Simulation summary

ErCrO4 (space group I41/amd) | r2SCAN meta-GGA | atomic volume 13 Å³ per atom; vs lab value: volume = 12.89 Å³/atom (diffraction)
ordered Mg0.5Hg0.5Te (space group I-42d) | r2SCAN meta-GGA | formation energy from the elements -0.6 eV per atom
chalcopyrite LiInTe2 | HSE06 hybrid DFT | magnetic moment per atom 0.0 Bohr magnetons per atom
YMnAl (space group Imma) | r2SCAN meta-GGA | G-modulus 51 GPa | E-modulus 124 GPa